First-principles data

compound & symmetry & system & method & result & experiment \\
\hline
Bi2 La2 P1 Sb1 Y2 & #10 & - & DFT-r2SCAN & length of lattice vector a 7.763 Å; b-axis lattice constant 4.438 Å; c lattice constant 7.784 Å; mass per unit volume 6.753 g/cc; average nearest-neighbor distance ⟨d$_{NN}$⟩ 3.105 Å; conventional-cell β 109.7 deg & - \\
Hf1 Pt1 Se6 Zr1 & #8 & - & r2SCAN+rVV10 & length of lattice vector a 14.15 Å; b-axis lattice constant 3.745 Å; c lattice constant 8.572 Å; mass per unit volume 7.175 g/cc; average nearest-neighbor distance ⟨d$_{NN}$⟩ 2.579 Å; conventional-cell β 107.0 deg & - \\
As2 Ga6 In1 P5 & #160 & -0.75% uniaxial strain along [11-20] & DFT-HSE06 & length of lattice vector a 3.946 Å; c lattice constant 68.06 Å; mass per unit volume 4.571 g/cc; average nearest-neighbor distance ⟨d$_{NN}$⟩ 2.395 Å; minimum first-shell distance around As 2.427 Å; maximum first-shell bond length around arsenic 2.531 Å & - \\
V2Al3 & P-1 & - & DFT-PBEsol & length of lattice vector a 3.349 Å; b-axis lattice constant 4.869 Å; c lattice constant 4.943 Å; mass per unit volume 4.265 g/cc; average nearest-neighbor distance ⟨d$_{NN}$⟩ 2.585 Å; average distance between Al and its 12 nearest neighbours 2.755 Å & - \\
Ag4SrAs2 & R-3m & - & DFT-r2SCAN & length of lattice vector a 4.576 Å; c lattice constant 24.30 Å; mass per unit volume 7.560 g/cc; average nearest-neighbor distance ⟨d$_{NN}$⟩ 2.766 Å & a = 4.556 Å (single crystal, single-crystal X-ray diffraction) \\
K4H2ClBr & P2/m & - & DFT-HSE06 & length of lattice vector a 7.509 Å; b-axis lattice constant 4.332 Å; c lattice constant 7.560 Å; mass per unit volume 1.959 g/cc; average nearest-neighbor distance ⟨d$_{NN}$⟩ 3.006 Å; conventional-cell β 109.3 deg & - \\
Ba1 Bi2 Ca1 Zn1 & #36 & +0.5% biaxial strain in the (001) plane & DFT-r2SCAN & length of lattice vector a 4.794 Å; b-axis lattice constant 18.69 Å; c lattice constant 7.497 Å; mass per unit volume 6.532 g/cc; average nearest-neighbor distance ⟨d$_{NN}$⟩ 3.073 Å; minimum first-shell distance around Ca 3.232 Å & - \\
χ-WCo$_3$ & - & -3% biaxial strain in the (0001) plane & DFT-r2SCAN & length of lattice vector a 4.901 Å; c lattice constant 4.183 Å; mass per unit volume 13.77 g/cc; average nearest-neighbor distance ⟨d$_{NN}$⟩ 2.408 Å; minimum first-shell distance around W 2.451 Å; maximum first-shell bond length around tungsten 2.544 Å & unstrained WCo3 (D019, Ni3Sn type, P63/mmc): a = 5.11, c = 4.1 Å \\
Mo1 S4 Ti1 & #160 & - & r2SCAN+D3(BJ) & length of lattice vector a 3.244 Å; c lattice constant 36.21 Å; mass per unit volume 4.106 g/cc; average nearest-neighbor distance ⟨d$_{NN}$⟩ 2.412 Å; minimum first-shell distance around Mo 2.416 Å; maximum first-shell bond length around molybdenum 2.417 Å & - \\
Cd1 Hg1 S1 Te1 & #25 & - & DFT-r2SCAN & length of lattice vector a 4.436 Å; b-axis lattice constant 4.439 Å; c lattice constant 12.25 Å; mass per unit volume 6.506 g/cc; average nearest-neighbor distance ⟨d$_{NN}$⟩ 2.670 Å & - \\
Cr3Si-type Ti$_3$Pt & - & +2% biaxial strain in the (111) plane & DFT-r2SCAN & length of lattice vector a 5.052 Å; mass per unit volume 8.731 g/cc; average nearest-neighbor distance ⟨d$_{NN}$⟩ 2.589 Å; minimum first-shell distance around Pt 2.776 Å; maximum first-shell bond length around platinum 2.872 Å; lattice strain perpendicular to the (111) planes -2.248 % & unstrained Ti3Pt (A15, Pm-3n): a = 5.032 Å \\
Al1 As2 B4 P3 & #160 & - & DFT-r2SCAN & length of lattice vector a 3.395 Å; c lattice constant 42.41 Å; mass per unit volume 3.683 g/cc; average nearest-neighbor distance ⟨d$_{NN}$⟩ 2.022 Å; minimum first-shell distance around P 1.955 Å; maximum first-shell bond length around phosphorus 2.056 Å & - \\
Cd1 Mg5 O8 Zn2 & #123 & at 5 GPa & DFT-HSE06 & length of lattice vector a 3.031 Å; c lattice constant 17.04 Å; mass per unit volume 5.226 g/cc; average nearest-neighbor distance ⟨d$_{NN}$⟩ 2.069 Å; minimum first-shell distance around O 2.036 Å; maximum first-shell bond length around oxygen 2.338 Å & - \\
ordered Ga$_{0.5}$Al$_{0.5}$P & #115 & +0.5% biaxial strain in the (001) plane & DFT-r2SCAN & length of lattice vector a 3.883 Å; c lattice constant 5.433 Å; mass per unit volume 3.216 g/cc; average nearest-neighbor distance ⟨d$_{NN}$⟩ 2.369 Å; minimum first-shell distance around Ga 2.371 Å; maximum first-shell bond length around gallium 2.371 Å & - \\
Ca1 S2 Y1 & #166 & - & DFT-r2SCAN & length of lattice vector a 3.935 Å; c lattice constant 19.56 Å; mass per unit volume 3.666 g/cc; average nearest-neighbor distance ⟨d$_{NN}$⟩ 2.788 Å & - \\
Cu2 V3 & #139 & at 9 GPa & DFT-r2SCAN & length of lattice vector a 2.968 Å; c lattice constant 13.64 Å; mass per unit volume 7.741 g/cc; average nearest-neighbor distance ⟨d$_{NN}$⟩ 2.481 Å; minimum first-shell distance around V 2.507 Å; maximum first-shell bond length around vanadium 2.968 Å & - \\
Bi2 S6 Sb1 Sc1 & #1 & - & DFT-r2SCAN & length of lattice vector a 8.097 Å; b-axis lattice constant 8.125 Å; c lattice constant 8.153 Å; mass per unit volume 4.874 g/cc; average nearest-neighbor distance ⟨d$_{NN}$⟩ 2.552 Å; minimum first-shell distance around S 2.455 Å & - \\
Mo1 O4 Zn1 & #13 & +1.5% uniaxial strain along [001] & DFT-HSE06 & length of lattice vector a 4.676 Å; b-axis lattice constant 5.741 Å; c lattice constant 4.927 Å; mass per unit volume 5.658 g/cc; average nearest-neighbor distance ⟨d$_{NN}$⟩ 1.839 Å; minimum first-shell distance around O 1.756 Å & Mo1 O4 Zn1 (P2/c): a = 4.698, b = 5.738, c = 4.896 Å (single crystal, 293 K, single-crystal X-ray diffraction, on the paper's own axes); unstrained Mo1 O4 Zn1 (P-1): density = 4.34 g/cm³ \\
In4NAs2Sb & I-42m & at 0.5 GPa & DFT-r2SCAN & length of lattice vector a 5.958 Å; c lattice constant 11.58 Å; mass per unit volume 6.018 g/cc; average nearest-neighbor distance ⟨d$_{NN}$⟩ 2.387 Å; mean first-shell distance ⟨R⟩ for the In site 2.200 Å & - \\
Li3 Na1 Se4 Sr2 & #8 & - & DFT-r2SCAN & length of lattice vector a 16.41 Å; b-axis lattice constant 4.408 Å; c lattice constant 7.651 Å; mass per unit volume 3.628 g/cc; average nearest-neighbor distance ⟨d$_{NN}$⟩ 2.744 Å; conventional-cell β 117.8 deg & - \\
Pb2 S3 Se1 Sn2 & #8 & - & DFT-PBEsol & length of lattice vector a 13.78 Å; b-axis lattice constant 4.153 Å; c lattice constant 7.188 Å; mass per unit volume 6.780 g/cc; average nearest-neighbor distance ⟨d$_{NN}$⟩ 2.901 Å; conventional-cell β 99.98 deg & - \\
Ga2 Se1 Te2 & #44 & +1% biaxial strain in the (001) plane & DFT-r2SCAN & length of lattice vector a 4.188 Å; b-axis lattice constant 12.34 Å; c lattice constant 5.919 Å; mass per unit volume 5.141 g/cc; average nearest-neighbor distance ⟨d$_{NN}$⟩ 2.478 Å; minimum first-shell distance around Te 2.655 Å & - \\
TiSnS2Se2 & P1 & - & r2SCAN+D3(BJ) & length of lattice vector a 3.592 Å; b-axis lattice constant 6.407 Å; c lattice constant 7.005 Å; mass per unit volume 4.678 g/cc; average nearest-neighbor distance ⟨d$_{NN}$⟩ 2.512 Å; average distance between Ti and its 6 nearest neighbours 2.523 Å & - \\
ordered Mg$_{0.4}$Cd$_{0.6}$S & #160 & +0.75% biaxial strain in the (0001) plane & DFT-r2SCAN & length of lattice vector a 4.127 Å; c lattice constant 49.81 Å; mass per unit volume 3.702 g/cc; average nearest-neighbor distance ⟨d$_{NN}$⟩ 2.493 Å; minimum first-shell distance around Cd 2.538 Å; maximum first-shell bond length around cadmium 2.551 Å & - \\